Calculated properties

Task: estimate the DFT-r2SCAN result for monoclinic Eu2MgGa3 intermetallic in Cm.
Answer: largest atomic magnetic moment 6.87 μB, volume magnetization μ0M 0.00 T, spin polarization ratio at the Fermi energy (absolute value) 0.00 % and energy gain of the FM state over the most stable alternative spin configuration -14 meV per magnetic atom

Q: What does DFT-r2SCAN give for alpha-Pt2Si (face: (1 0 1), rich: Si)?
A: The E_surf of the energetically preferred (101) termination in the Si-rich limit is 1.25 J m⁻² and the (101) work function (most stable termination, Si-rich limit) is 4.91 eV.

Q: What does DFT-HSE06 give for orthorhombic CdN2Si in Pna2_1?
A: The net magnetic moment μ is 0.0 μ_B/atom.

Q: What does DFT-r2SCAN give for HeSr3Al2O6 in I4/mmm?
A: The net magnetic moment μ is 0.0 μ_B/atom.

Task: estimate the r²SCANh result for rhombohedral scandium indium gallium oxide (Sc15In16GaO48) in R3.
Answer: heat of formation -2.8 eV atom⁻¹

Q: What does DFT-r2SCAN give for triclinic Cd16N32ReSi15 in P1 (remark: the magnetic order is undecided)?
A: The largest atomic magnetic moment is 0.56 μB, the volume magnetization μ0M is 0.02 T, the spin polarization ratio at the Fermi energy (absolute value) is 77 % and the energy gain of the FM state over the most stable alternative spin configuration is 0.0 meV per magnetic atom.

Task: estimate the DFT-r2SCAN result for a (110)-oriented surface of tetragonal SrAl4 intermetallic in I4/mmm.
Answer: E_surf 0.9 J m⁻²

Task: estimate the DFT-r2SCAN result for SrRh2 in Fd-3m.
Answer: volume per atom 19 Å³ per atom

Task: estimate the r²SCANh result for monoclinic lead mercury sulfide (PbHgS) in P2_1/m.
Answer: net magnetic moment μ 0.0 μ_B/atom

Q: What does r²SCANh give for HgCd7Ga8P8S8 in P1?
A: The computed band gap with SOC is 2.13 eV, the D_calc is 4.75 g/cm³ and the E_compound − E_competing phases is 42 meV per atom.

Task: estimate the DFT-r2SCAN result for a (110)-oriented surface of tetragonal La4O2Si in I4/mmm.
Answer: E_surf 0.7 J m⁻²

Q: What does DFT-r2SCAN give for orthorhombic europium manganese oxide (EuMn2O5) in Pbam?
A: The volume per atom is 11 Å³ per atom.
In experiments on EuMn2O5 (Pbam), the volume is 11.26 Å³/atom (diffraction).

Task: estimate the r²SCAN+rVV10 result for tetragonal indium bismuth selenide (In2BiSe) in I4_1/amd.
Answer: D_calc 7.85 g/cm³, E_compound − E_competing phases 44 meV per atom, E_coh 2.94 eV atom⁻¹ and D(EF) 0.28 per eV per atom

Q: What does DFT-r2SCAN give for a (221)-oriented surface of full-Heusler Ga2IrLi?
A: The E_surf is 1.0 J m⁻².

Task: estimate the DFT-HSE06 result for orthorhombic strontium gallium phosphide (SrGaP) in Cmcm.
Answer: net magnetic moment μ 0.0 μ_B/atom

Task: estimate the r²SCAN+rVV10 result for a (2-1-11)-oriented surface of trigonal palladium gold telluride (Pd2AuTe6) in P-31m.
Answer: work function Φ 5.1 eV

Task: estimate the DFT-r2SCAN result for a (110)-oriented surface of cubic Pd2MnIn intermetallic in Fm-3m.
Answer: work function Φ 4.4 eV

Task: estimate the r²SCAN+rVV10 result for cubic NiCdBi intermetallic in F-43m.
Answer: D_calc 10.21 g/cm³, E_compound − E_competing phases 43 meV per atom, E_coh 2.90 eV atom⁻¹ and D(EF) 0.37 per eV per atom

Task: estimate the DFT-r2SCAN result for tetragonal scandium silver nitride (Sc3AgN) in I4/mcm.
Answer: volume per atom 17 Å³ per atom

Q: What does a hydrogen-like model (on r²SCAN's band mass) give for a Ga-for-Cd substitution in trigonal ordered Mg0.125Cd0.875O in P3m1 (remark: a hydrogen-like estimate)?
A: The HSE06 trap depth of the deepest defect level, relative to the nearest band edge is 0.02 eV and the gallium donor binding energy below the conduction band edge with the HSE06 hybrid functional is 0.02 eV.

Q: What does DFT-PBEsol give for monoclinic Mn9FeCo8Al18 intermetallic in C2/m (remark: the magnetic order is undecided)?
A: The largest atomic magnetic moment is 2.00 μB, the volume magnetization μ0M is 0.46 T, the spin polarization ratio at the Fermi energy (absolute value) is 22 % and the energy gain of the FM state over the most stable alternative spin configuration is 2 meV per magnetic atom.

Q: What does DFT-PBEsol give for the (001) surface of PrNiSi2 in Cmcm (no spin)?
A: The E_surf is 1.5 J m⁻².

Task: estimate the DFT-PBEsol result for a (021)-oriented surface of orthorhombic nickel boride (Ni3B) in Pnma (spin-paired calculation).
Answer: work function Φ 5.1 eV

Q: What does DFT-r2SCAN give for orthorhombic CGa3N3Si in Pmn2_1?
A: The heat of formation is -0.6 eV atom⁻¹.